First-principles data

Crystal	Symmetry	Case	Theory	Remark	Result	expt.
tin carbide Sn<sub>5</sub>C<sub>3</sub>	R3m	under 2 GPa pressure	PBEsol	-	a-axis length 3.091 angstrom; c 52.14 angstrom; ρ<sub>calc</sub> 7.270 g/cm3; avg. NN distance r<sub>NN</sub> 2.188 angstrom; mean first-shell distance at the Sn site 2.276 angstrom	-
Al5 As3 Ga1 P3	P3m1	+2% (0001) biaxial strain	PBEsol+D3(BJ)	-	hole effective mass m<sub>h</sub>* harmonically averaged over directions 0.273 m₀; strain energy E<sub>s</sub> 9.032 meV per atom; mean in-plane stress σ<sub>∥</sub> (positive = tensile) 3.365 GPa	-
Ga1 In4 P1 Sb4	Cm	+2% biaxial strain parallel to (010), zero out-of-plane strain	PBE	-	strain energy E<sub>s</sub> 7.050 meV per atom; mean in-plane stress σ<sub>∥</sub> (positive = tensile) 1.857 GPa	-
As2 Sb2 Se1 Te5	R3m	-	PBE+D3(BJ)	-	formation energy per atom -0.09 eV per atom	-
Br2 Cl1 Tl3	P-6m2	-	MACE-MPA-0 (machine-learned potential)	-	softest optical mode frequency at q = 0 (negative if unstable) 16.78 cm^-1	-
zinc lead selenide ZnPbSe<sub>2</sub>	P4mm	-	MACE-MPA-0 (machine-learned potential)	without LO-TO splitting	top zone-centre optical mode 167 cm^-1	-
Sr3HfTi2O9	P4/mmm	at 7.5 GPa	r2SCAN	-	average electron effective mass 0.64 m₀	-
zinc indium selenide	I-4	-2% (001) biaxial strain	PET-OMAD-S (machine-learned potential)	-	average volume per atom 25.9 Å³ per atom	unstrained ZnIn2Se4 (I-4): volume = 26.60 Å³/atom (diffraction)
Mg2Zn3O5	Cm	+2.4% biaxial strain in the (001) plane	MACE-MPA-0 (machine-learned potential)	-	strain energy E<sub>s</sub> 5.988 meV per atom; mean in-plane stress σ<sub>∥</sub> (positive = tensile) 3.159 GPa	-
Cu1 Pb4 S4 Se4	R3m	-	RPBE	-	D(E) averaged from about 0.4 eV below to about 0.4 eV above E<sub>F</sub> 0.610 states/eV per atom	-
Hg3 S1 Se3 Zn1	R3m	-	PBE	doubtful	isotropic shear modulus μ (Hill approximation) 15.77 GPa; VRH-averaged elastic modulus E 42.58 GPa; elastic stiffness constant C<sub>11</sub> 74.86 GPa; elastic stiffness constant C<sub>12</sub> 37.69 GPa; elastic stiffness constant C<sub>13</sub> 30.74 GPa; elastic stiffness constant C<sub>33</sub> 78.11 GPa	-
AlTaO4	Pbcn	+2% uniaxial strain along [010], other dimensions held	PBE	-	hole effective mass m<sub>h</sub>* harmonically averaged over directions 1.472 m₀	-
scheelite-type calcium molybdenum oxide	I4<sub>1</sub>/a	-0.5% (001) biaxial strain	r2SCAN	-	average volume per atom 12.9 Å³ per atom	unstrained CaMoO4 (I41/a): volume = 12.99 Å³/atom (298 K, diffraction)
mercury zinc telluride HgZn<sub>3</sub>Te<sub>4</sub>	P3m1	-	PET-OMAD-S (machine-learned potential)	-	bulk modulus B 46 GPa	-
SnSiO4	Cmmm	-2% biaxial strain in the (001) plane	PBEsol	-	ε<sub>s</sub> 13.0	-
TaSbMo2O11	R3m	-	PBE	-	computed E<sub>g</sub>^dir 2.785 eV	-